First-principles data

| Formula | Symmetry | experiment | Functional | Result |
|---|---|---|---|---|
| chalcopyrite AgFeSe$_2$ | I$\bar{4}$2d | - | r2SCAN | lattice parameter along the a axis 5.915 angstrom; lattice parameter c 10.971 angstrom |
| hexagonal Sc-Pb compound Sc$_5$Pb$_3$ | P6$_3$/mcm | volume 23.90 Å³/atom (diffraction) | HSE06 | volume 24.1 Å³/atom |